Computed values

## Hf₄NbC₄ in I4/m, (001)-plane biaxial strain: -3%
r²SCAN results
a-axis length: 7.038 Å
c: 4.715 Å
density: 12.16 g/cm³
average distance from each atom to its closest neighbor: 2.167 Å
shortest bond length from Hf to its first coordination sphere: 2.164 Å
longest Hf–neighbour distance in the first coordination sphere: 2.359 Å

## C₆H₁₂AgN₂O₈ in P-1, under 8 GPa pressure
r²SCAN+D3(BJ) results
a-axis length: 4.358 Å
unit-cell parameter b: 5.892 Å
c: 8.846 Å
density: 2.737 g/cm³
average distance from each atom to its closest neighbor: 1.157 Å
shortest bond length from H to its first coordination sphere: 0.978 Å

## MnHg₃Se₄ in P-43m
PBEsol results
a-axis length: 6.043 Å
density: 7.318 g/cm³
average distance from each atom to its closest neighbor: 2.555 Å
shortest bond length from Mn to its first coordination sphere: 2.492 Å
longest Mn–neighbour distance in the first coordination sphere: 2.492 Å

## SrCaPd2Al4Si2 in C2, +2.4% biaxial strain in the (100) plane
r²SCAN results
a-axis length: 5.786 Å
unit-cell parameter b: 11.26 Å
c: 6.017 Å
density: 4.280 g/cm³
average distance from each atom to its closest neighbor: 2.659 Å
shortest bond length from Ca to its first coordination sphere: 3.127 Å

## NiCu₃O₆ in Cmmm
r²SCAN results
a-axis length: 7.137 Å
unit-cell parameter b: 9.493 Å
c: 2.876 Å
density: 5.885 g/cm³
average distance from each atom to its closest neighbor: 1.847 Å

## Ca₂Ni₂O₅ in P4/mmm, (110)-plane biaxial strain: +3.6%
r²SCAN results
a-axis length: 3.701 Å
c: 7.643 Å
density: 4.410 g/cm³
average distance from each atom to its closest neighbor: 2.018 Å
shortest bond length from Ni to its first coordination sphere: 1.876 Å
longest Ni–neighbour distance in the first coordination sphere: 1.912 Å

## trigonal Se, ε_[11-20] = +3%, uniaxial
r²SCAN+D3(BJ) results
remark: doubtful
a-axis length: 4.305 Å
expt.: unstrained Se (metallic, hexagonal A8, P3121): a = 4.364, c = 4.959 Å (298 K)

## Ga₂TaSbO₈ in Cmmm
HSE06 results
a-axis length: 6.420 Å
unit-cell parameter b: 6.636 Å
c: 6.109 Å
density: 7.274 g/cm³
average distance from each atom to its closest neighbor: 1.972 Å
shortest bond length from Ga to its first coordination sphere: 1.971 Å

## HfTiSSe₂Te in Pm
r²SCAN+D3(BJ) results
a-axis length: 6.347 Å
unit-cell parameter b: 3.658 Å
c: 6.365 Å
density: 6.113 g/cm³
β (conventional cell): 90.92 deg

## C₆Cl₂N₂S₄ in P2₁/c
HSE06+D3 results
a-axis length: 3.983 Å
unit-cell parameter b: 8.104 Å
c: 15.63 Å
density: 1.984 g/cm³
average distance from each atom to its closest neighbor: 1.481 Å
β (conventional cell): 96.69 deg
expt.: a = 3.85, b = 7.958, c = 15.528 Å (293 K, X-ray diffraction, on the paper's own axes)

## Hf₅Zr₃Pt₂Cu₂ in Cm, under 4.5 GPa pressure
r²SCAN results
a-axis length: 9.039 Å
unit-cell parameter b: 9.047 Å
c: 5.918 Å
density: 12.50 g/cm³
average distance from each atom to its closest neighbor: 2.813 Å
shortest bond length from Cu to its first coordination sphere: 2.799 Å

## K3Ag2AuAs2 in C2/m, +1.2% biaxial strain in the (001) plane
r²SCAN results
a-axis length: 10.68 Å
unit-cell parameter b: 6.006 Å
c: 7.944 Å
density: 5.044 g/cm³
average distance from each atom to its closest neighbor: 2.883 Å
shortest bond length from As to its first coordination sphere: 2.515 Å